DFT results

At the hybrid DFT (HSE06) level, Hg substituting for B in w-BN in P63mc (1 in 18) shows a calculated widest gap near the Fermi level of 4.992 eV, a calculated gap between filled and empty levels of 0.000 eV, a net spin moment of the cell of 1 μB and a largest spin moment on one atom of 0.173 μB. In experiments on undoped BN (phase not stated), the band gap is 6.4 eV (300 K, indirect). At the SCAN level, GeSi2N4 in Pm, no. 6 shows a calculated widest gap near the Fermi level of 4.190 eV and a calculated gap between filled and empty levels of 4.190 eV. At the vdW-DF-cx level, substitutional gallium on the aluminum site (GaAl) (site 1 of 4) in ordered AlSe0.75S0.25 in R3m, no. 160 (site fraction 1/16) shows a calculated widest gap near the Fermi level of 1.137 eV and a calculated gap between filled and empty levels of 1.137 eV. At the HSE06@PBE level, a neutral Ca-on-Mg antisite in CaMgTe2 in P3m1 (under +1.2% of biaxial strain in the (0001) plane, 36-atom cell) shows a calculated widest gap near the Fermi level of 2.994 eV and a calculated gap between filled and empty levels of 2.994 eV. At the PBE0@PBE level, InGa2AlO6 in R3 shows a calculated widest gap near the Fermi level of 5.069 eV and a calculated gap between filled and empty levels of 5.069 eV. According to rSCAN, Mg3Zn4S6Se in P1 has a calculated widest gap near the Fermi level of 2.895 eV and a calculated gap between filled and empty levels of 2.895 eV. At the DFT (PBE) level, AlInPAs in Pmm2, no. 25 shows a calculated widest gap near the Fermi level of 1.136 eV and a calculated gap between filled and empty levels of 1.136 eV. At the PBE+D3(BJ) level, wurtzite GaAs shows a calculated widest gap near the Fermi level of 0.564 eV and a calculated gap between filled and empty levels of 0.564 eV. Measurements on GaAs (phase not stated) find a band gap of 1.42 eV (298 K, direct, intrinsic). According to hybrid DFT (HSE06), Ga substituting for Si in SiC in I-4m2 (under -1.2% of biaxial strain in the (001) plane, 1 in 16) has a calculated widest gap near the Fermi level of 1.948 eV and a calculated gap between filled and empty levels of 0.000 eV. As measured, undoped SiC (6H, P63mc) has a band gap of 3.0 eV (UV-Vis-NIR transmission). According to HSEsol, Si substituting for N (next to 4 Sc and 2 Y) in Y2Sc3N5 in Immm (1 in 15) (remark: doubtful: the moment doesn't fit the electron count, so bands are partly filled on this k-mesh) has a calculated widest gap near the Fermi level of 0.253 eV, a calculated gap between filled and empty levels of 0.000 eV, a net spin moment of the cell of 1.494 μB and a largest spin moment on one atom of 0.256 μB. According to PBE+D2, substitutional titanium on the scandium site (TiSc) in InScYN3 in P3m1, no. 156 (site fraction 1/4) has a calculated widest gap near the Fermi level of 0.875 eV and a calculated gap between filled and empty levels of 0.000 eV. According to HSE06@PBE, ordered Cd0.75Zn0.25S in P-43m, no. 215 has a calculated widest gap near the Fermi level of 2.206 eV and a calculated gap between filled and empty levels of 2.206 eV. According to hybrid DFT (HSE06), a neutral aluminum vacancy defect (VAl) (next to 3 As and 1 P) in ordered AlP0.5As0.5 in R3m, no. 160 (52-site supercell) has a calculated widest gap near the Fermi level of 0.883 eV, a calculated gap between filled and empty levels of 0.315 eV and a largest spin moment on one atom of 0.271 μB. At the DFT (r2SCAN) level, substitutional tantalum on the zirconium site (TaZr) in ZrSiC2 in P6_3mc, no. 186 (site fraction 1/8) shows a calculated widest gap near the Fermi level of 0.732 eV and a calculated gap between filled and empty levels of 0.000 eV. According to HSEsol, substitutional iron on the tin site (FeSn) (next to 4 S and 2 Se) in ordered SnS1.5Se0.5 in Imm2, no. 44 (site fraction 1/8) has a calculated widest gap near the Fermi level of 0.923 eV, a calculated gap between filled and empty levels of 0.923 eV, a net spin moment of the cell of 2 μB and a largest spin moment on one atom of 2.436 μB. According to HSE06@PBE, a neutral Si vacancy (site 1 of 2) in SiO2 in C2 (36-atom cell) has a calculated widest gap near the Fermi level of 4.083 eV, a calculated gap between filled and empty levels of 1.809 eV, a net spin moment of the cell of 2 μB and a largest spin moment on one atom of 0.392 μB. As measured, undoped SiO2 (phase not stated) has a band gap of 9.0 eV (indirect).